Compound, Space group, Functional, Result, experiment
Pb5Ge3O11 (PGO), "P3, #143", r2SCAN, cell parameter a 10.283 Å; lattice constant c 10.727 Å, "a = 10.19, c = 10.624 Å (ferroelectric, trigonal P3)"
Tl3AsSe3 (thallium arsenic selenide), "R3m, #160", r2SCAN, cell parameter a 10.074 Å; lattice constant c 7.203 Å, "a = 9.87, c = 7.094 Å (single crystal, single-crystal X-ray diffraction)"
AlN (aluminium nitride), "F-43m, #216", RPBE, cell parameter a 4.430 Å, "a = 4.365 Å (zincblende (B3), X-ray powder diffraction)"
SbSBr (antimony sulfide bromide), "Pnma, #62", r2SCAN-L, cell parameter a 8.489 Å; b 3.975 Å; lattice constant c 10.032 Å, "a = 8.178, b = 3.934, c = 9.7 Å (diffraction, on the paper's own axes)"
CdMoTeO6 (cadmium telluromolybdate), "P-42_1m, #113", BEEF-vdW, cell parameter a 5.368 Å; lattice constant c 9.623 Å, "a = 5.284, c = 9.059 Å (diffraction)"
Pr2Te4O11, "C2/c, #15", optB86b-vdW, cell parameter a 12.729 Å; b 5.246 Å; lattice constant c 16.358 Å; beta 106.36 degrees, -
Zn2PN3, Cmc21, B3LYP, cell parameter a 9.431 Å; b 5.504 Å; lattice constant c 4.976 Å, "a = 9.378, b = 5.477, c = 4.924 Å (powder X-ray diffraction, on the paper's own axes)"
Y5Sn3, "P6_3/mcm, #193", vdW-DF3-opt2, cell parameter a 8.899 Å; lattice constant c 6.515 Å, "a = 8.902, c = 6.536 Å (precipitate in Ti alloy)"
Cu2NiSn, Fm-3m, LDA, cell parameter a 5.906 Å, a = 5.964 Å (diffraction)
lillianite (Pb3Bi2S6), -, LDA, cell parameter a 4.027 Å; b 13.216 Å; lattice constant c 20.347 Å, "a = 4.09, b = 13.58, c = 20.51 Å (diffraction, on the paper's own axes)"
full-Heusler Pd2MnSn, -, LDA, cell parameter a 6.251 Å, "a = 6.383 Å (polycrystal, X-ray diffraction)"
Nd3Te4, "I-43d, #220", AM05, cell parameter a 9.393 Å, a = 9.43 Å (diffraction)
lacunar spinel GaV4S8, "F-43m, #216", optB86b-vdW, cell parameter a 9.607 Å, "a = 9.665 Å (295 K, synchrotron powder X-ray diffraction)"
neodymium aluminum oxide perovskite, "R-3c, #167", BLYP, cell parameter a 5.435 Å; lattice constant c 13.136 Å, "a = 5.322, c = 12.929 Å (neutron powder diffraction)"
CaFe2O4-type strontium indium oxide, -, HSE06, cell parameter a 9.844 Å, "a = 9.809, b = 3.265, c = 11.449 Å (diffraction, on the paper's own axes)"
CsCl-type LaAg, "Pm-3m, #221", r2SCAN+D3, cell parameter a 3.787 Å, a = 3.79 Å (CsCl type)
trirutile nickel tantalate, -, r2SCAN, cell parameter a 4.729 Å; lattice constant c 9.089 Å, "a = 4.7, c = 9.1 Å (trirutile)"
BaGa2Si2O8, "C2/c, #15", LDA, cell parameter a 13.333 Å; b 13.101 Å; lattice constant c 8.628 Å; beta 100.85 degrees, -
Cs2AgVS4, "Fddd, #70", MS2, cell parameter a 5.804 Å; b 14.186 Å; lattice constant c 24.534 Å, "a = 5.846, b = 13.943, c = 24.241 Å (on the paper's own axes)"
SrMgF4, P21, PBE, cell parameter a 7.666 Å; b 17.085 Å; lattice constant c 7.894 Å; beta 104.85 degrees, -
Ag7AsS6, P213, MS2, cell parameter a 10.432 Å, a = 10.475 Å (diffraction)
rutile ZnF2, P42/mnm, vdW-DF2, cell parameter a 4.834 Å; lattice constant c 3.236 Å, "a = 4.703, c = 3.133 Å (tetragonal)"
chalcopyrite cadmium silicon diphosphide, -, PBE0, cell parameter a 5.689 Å; lattice constant c 10.483 Å, "a = 5.678, c = 10.431 Å (chalcopyrite, 298 K)"
C15 TaCo2, Fd-3m, vdW-DF2, cell parameter a 6.861 Å, "a = 6.72 Å (β, C15 Cu2Mg type, high-temperature phase)"